Computed values

Al₂InGaSe₄, sheet | PBE | a: 3.854 Å | lattice parameter b: 6.684 Å | thickness between the outermost atoms: 5.147 Å
InAlN2 (space group Cm), Cd substituting for Al (site 3 of 3), 16.7% Cd | PBE | a: 11.15 Å | lattice parameter b: 3.369 Å | c-axis length: 9.560 Å | average of the 4 shortest interatomic distances from the doping site: 2.249 Å | ΔV_atom/V_atom: 3.583 %
monoclinic ordered Sc₀.₅Al₀.₅N (space group C2/m, monoclinic), substitutional C on the N site (next to 4 Al and 2 Sc), 1-in-16 replacement | PBEsol | a: 10.05 Å | lattice parameter b: 3.033 Å | c-axis length: 5.278 Å | average of the 6 shortest interatomic distances from the doping site: 2.148 Å | ΔV_atom/V_atom: 0.725 %
orthorhombic AgCdVO₄ (space group Pnma, orthorhombic) | PBE | a: 10.02 Å | lattice parameter b: 7.064 Å | c-axis length: 5.524 Å [experimental value: a = 9.786, b = 6.994, c = 5.439 Å (diffraction, on the paper's own axes)]
trigonal NiAgIn₃ (space group P3m1, trigonal) | PBE | a: 4.643 Å | c-axis length: 5.535 Å | ρ: 8.212 g/cc | average nearest-neighbor distance: 2.739 Å | smallest interatomic separation: 2.713 Å
pyrite-type SiP₂, substitutional Sb on the Si site, 1-in-8 replacement | PBEsol | a: 5.774 Å | average of the 6 shortest interatomic distances from the doping site: 2.602 Å | ΔV_atom/V_atom: 3.981 %
trigonal Au₃Cu₃Sn₅Bi (space group P3m1, trigonal) | r2SCAN | a: 4.297 Å | c-axis length: 15.96 Å
orthorhombic SiSe₂ (space group Ibam, orthorhombic) | PBE+D3(BJ) | a: 5.856 Å | lattice parameter b: 9.465 Å | c-axis length: 5.838 Å [experimental value: a = 6.003 Å (quoted from Pearson's Handbook, on the paper's own axes)]
rhombohedral ordered Mg₀.₅Zn₀.₅O (space group R-3m, rhombohedral) | PBEsol | a: 3.006 Å | c-axis length: 14.62 Å
rhombohedral ScZnInO₄ (space group R3m, rhombohedral) | PBEsol | a: 3.400 Å | c-axis length: 26.43 Å
monoclinic ordered Ta₀.₅Nb₀.₅Al₃ (space group C2/m, monoclinic) | PBEsol | a: 9.361 Å | lattice parameter b: 3.829 Å | c-axis length: 7.662 Å
bcc Fe (space group Im-3m) | PBEsol | a: 2.786 Å | ρ: 8.575 g/cc | average nearest-neighbor distance: 2.413 Å | mean separation ⟨d⟩ between iron and its 8 closest neighbors: 2.413 Å [experimental value: a = 2.866 Å (bcc, 293 K, high-purity iron), density = 7.9 g/cm³ (bcc, 298 K)]
orthorhombic Mg₇S₆Se (space group Imm2, orthorhombic), substitutional Sb on the S site (site 2 of 3), 16.7% Sb-doped | r2SCAN | a: 3.902 Å | lattice parameter b: 29.29 Å | c-axis length: 5.947 Å | average of the 4 shortest interatomic distances from the doping site: 2.862 Å | ΔV_atom/V_atom: 5.258 %
trigonal Al₃NP₂ (space group P3m1, trigonal), substitutional O on the N site, 1-in-4 replacement | r2SCAN | a: 3.758 Å | c-axis length: 8.783 Å | mean distance between the dopant and the closest atom: 1.735 Å | ΔV_atom/V_atom: 6.628 %
RbKTl4Bi2 (space group R-3m), Sn substituting for Bi, 12.5% Sn | PBEsol (remark: doubtful: the k-mesh, or the interpolation on it, may be too coarse) | a: 5.580 Å | c-axis length: 28.72 Å | average of the 8 shortest interatomic distances from the doping site: 3.482 Å | ΔV_atom/V_atom: -0.061 %
tetragonal PbO | rev-vdW-DF2 | a: 4.033 Å | c-axis length: 5.039 Å | ρ: 9.046 g/cc | average nearest-neighbor distance: 2.341 Å | avg. interlayer spacing: 5.039 Å [experimental value: a = 3.973, c = 5.019 Å (litharge (tetragonal, B10)), density = 9.35 g/cm³ (red, tetragonal (litharge), 303 K, X-ray)]
orthorhombic In₂PBr (space group Pmn2₁, orthorhombic) | PBE+D3(BJ) | a: 3.853 Å | lattice parameter b: 11.14 Å | c-axis length: 5.476 Å | ρ: 4.810 g/cc | average nearest-neighbor distance: 2.662 Å | avg. interlayer spacing: 11.14 Å
wurtzite GaN (space group P6₃mc, hexagonal) | PBEsol | a: 3.183 Å | c-axis length: 5.186 Å | ρ: 6.109 g/cc | average nearest-neighbor distance: 1.946 Å | smallest interatomic separation: 1.946 Å [experimental value: a = 3.19, c = 5.18 Å (hexagonal), density = 6.095 g/cm³ (wurtzite, 300 K)]
orthorhombic ordered Cd₀.₈Hg₀.₂Te (space group Imm2, orthorhombic) | r2SCAN | a: 4.644 Å | lattice parameter b: 23.20 Å | c-axis length: 6.557 Å | ρ: 6.057 g/cc | average nearest-neighbor distance: 2.840 Å | mean separation ⟨d⟩ between tellurium and its 4 closest neighbors: 2.841 Å
antiperovskite Sr₃PbO (space group Pm-3m, cubic), substitutional Cl on the O site, 1-in-7 replacement | PBE | a: 5.275 Å | average of the 6 shortest interatomic distances from the doping site: 2.872 Å | ΔV_atom/V_atom: 4.173 %
hexagonal Fe₃Ge₂ (space group P-6m2, hexagonal) | PBEsol | a: 3.940 Å | c-axis length: 4.829 Å | ρ: 8.000 g/cc | average nearest-neighbor distance: 2.345 Å | smallest interatomic separation: 2.275 Å
Sc3NSe3 (space group P-62m) | PBE+D3(BJ) | a: 6.657 Å | c-axis length: 3.559 Å
tetragonal Zn₂SiGeAs₄ (space group I-4, tetragonal), substitutional Fe on the Ge site, 1-in-4 replacement | r2SCAN | a: 5.620 Å | c-axis length: 11.10 Å | average of the 4 shortest interatomic distances from the doping site: 2.402 Å | ΔV_atom/V_atom: -0.395 %
ZrC (space group P63mc) | r2SCAN | a: 3.644 Å | c-axis length: 17.12 Å
tetragonal TiNbO₄ (space group I-4m2, tetragonal) | PBEsol | a: 3.902 Å | c-axis length: 9.568 Å | ρ: 4.668 g/cc | average nearest-neighbor distance: 1.988 Å | smallest interatomic separation: 1.987 Å
Bi3Se4 (space group R-3m), Pb substituting for Bi (site 1 of 2), 1 in 12 | PBE+D3(BJ) | a: 4.284 Å | c-axis length: 37.59 Å | average of the 6 shortest interatomic distances from the doping site: 3.040 Å | ΔV_atom/V_atom: 0.237 %
rhombohedral VF₃ (space group R-3c, rhombohedral), substitutional Hf on the vanadium site, 12.5% Hf-doped | PBE | a: 5.372 Å | c-axis length: 13.69 Å | average of the 6 shortest interatomic distances from the doping site: 2.010 Å | ΔV_atom/V_atom: 5.143 %
stolzite (PbWO₄) | r2SCAN | a: 5.491 Å | c-axis length: 12.02 Å | ρ: 8.341 g/cc | average nearest-neighbor distance: 1.933 Å | mean separation ⟨d⟩ between tungsten and its 4 closest neighbors: 1.798 Å [experimental value: a = 5.451, c = 12.034 Å (scheelite type), density = 8.411 g/cm³ (stolzite, tetragonal, X-ray)]
wurtzite SiGe (space group P63mc), C substituting for Ge, 1 in 24 | r2SCAN | a: 3.865 Å | c-axis length: 6.393 Å | average of the 4 shortest interatomic distances from the doping site: 2.008 Å | ΔV_atom/V_atom: -2.823 %
Ta5VC6 (space group P-3m1) | PBE | a: 3.138 Å | c-axis length: 15.28 Å
XA-type Cr₂CoAl | PBE (remark: doubtful) | a: 5.729 Å | ρ: 6.710 g/cc | average nearest-neighbor distance: 2.481 Å | smallest interatomic separation: 2.481 Å [experimental value: a = 5.784 Å (room-temperature XRD)]
Sc2InAl2N5 (space group R3m), Ge substituting for In, 1 in 4 | PBEsol | a: 3.062 Å | c-axis length: 37.57 Å | average of the 6 shortest interatomic distances from the doping site: 2.124 Å | ΔV_atom/V_atom: -1.299 %